Calculated properties

formula; symmetry; case; method; remark; result; experimental value
Ru3Tm2Ge5; Ibam, orthorhombic; -; r2SCAN meta-GGA; 4f moments left out; magnetic moment 0.0 μB per atom; -
Ti4Co2Ge3; Amm2; -; r2SCAN meta-GGA; -; enthalpy of formation -0.6 eV per atom; -
(10-10) NaRb2 surface; P63/mmc, hexagonal; -; r2SCAN+rVV10; -; surface energy γ 0.1 J m⁻²; -
(101) PtZn2O4 surface; Imma, orthorhombic; -; r2SCAN meta-GGA; may be polar; surface energy γ 1.5 J m⁻²; -
(10-1) GaZnCa2 surface; P21/m, monoclinic; -; r2SCAN meta-GGA; -; r2SCAN E_ads(NH3, molecular) -0.77 eV; -
RuV2; I4/mmm, tetragonal; H interstitial; r2SCAN meta-GGA; -; ΔM_tot of the cell on adding one H atom 0.00 Bohr magnetons; -
CaY2Ir2GeSi2; Cmcm; interstitial He; r2SCAN meta-GGA; -; "binding energy of a single interstitial He atom -1.04 eV; ΔV on adding one He atom 2.7 Å^3; ΔM_tot of the cell on adding one He atom 0.00 Bohr magnetons"; -
(110) Lu2Ca3Ge5 surface; Pbcm, orthorhombic; -; r2SCAN meta-GGA; -; surface energy γ 1.0 J m⁻²; -
Sr5La2Pd17; Cmm2; -; r2SCAN meta-GGA; -; mean atomic volume 20 Å3/atom; -
ZnRb2O2; Ibam, orthorhombic; -; r2SCAN meta-GGA; -; "shear elastic modulus 12 GPa; elastic modulus (E) 34 GPa"; -
NiAs-type magnesium selenide; P63/mmc, hexagonal; -; r2SCAN meta-GGA; -; "ρ_calc 4.17 g/cm³; E_hull (compound itself excluded from the hull) 24 meV atom⁻¹; cohesive energy 3.57 eV per atom"; "MgSe (phase not stated): cohesive energy 662 kJ/mol, or 3.43 eV per atom (heats of formation); MgSe (rock salt, Fm-3m): density 4.21 g/cm³"
NdCoSi; P4/nmm; (001) surface, no spin; r2SCAN+rVV10; -; surface energy γ 0.7 J m⁻²; -
BiMgCaI; P3m1, trigonal; -; r2SCAN+rVV10; -; bulk modulus B 32 GPa; -
lead metaantimonate (PbSb2O6); P-31m, trigonal; -; r2SCAN meta-GGA; -; mean atomic volume 15 Å3/atom; volume 14.54 Å³/atom (diffraction)
SrB4O7; P21212; interstitial H; r2SCAN meta-GGA; -; "binding energy of a single interstitial H atom -3.67 eV; ΔV on adding one H atom 6.7 Å^3; ΔM_tot of the cell on adding one H atom 1 Bohr magnetons"; -
PtCa4Ge3; Imm2, orthorhombic; -; r2SCAN meta-GGA; -; mean energy for a set of vacant lattice sites 1.40 eV; -
LiSiO(OH)3; Pc; -; r2SCAN+D4; -; magnetic moment 0.0 μB per atom; -
(130) BiCsO2 surface; C2/c, monoclinic; -; r2SCAN+rVV10; -; surface energy γ 0.3 J m⁻²; -
BeGaSiN3; C222; (130) surface; r2SCAN meta-GGA; -; surface energy γ 2.6 J m⁻²; -
LiMg4AlV4O10; C2/m; -; r2SCAN+U; -; enthalpy of formation -2.7 eV per atom; -
V2Zr2CrO12; Pbcn, orthorhombic; -; HSE06 hybrid DFT; -; calculated direct band gap 3.56 eV; -
LiHf4Ta14Re16Bi4; Cm; -; r2SCAN meta-GGA; with most of the surface rearranged; "particle elongation (Gibbs–Wulff construction) 1; particle flatness (Wulff model) 9.83; Wulff area fraction of the main facet family 83 %; weighted surface energy of the Wulff shape 0.60 J m⁻²; Wulff shape sphericity Ψ 0.44"; -
B1 tantalum monocarbide; -; -; r2SCAN meta-GGA; -; "weighted surface energy of the Wulff shape 1.68 J m⁻²; Wulff area fraction of the main facet family 100 %; particle flatness (Wulff model) 1; particle elongation (Gibbs–Wulff construction) 1; ΔEf (5 nm particle) -0.514 eV per atom"; TaC (phase not stated): mean surface energy 1.29 J/m² (1373 K)
Si17O6N14; P21; (001) surface; r2SCAN meta-GGA; may be polar; surface energy γ 1.5 J m⁻²; -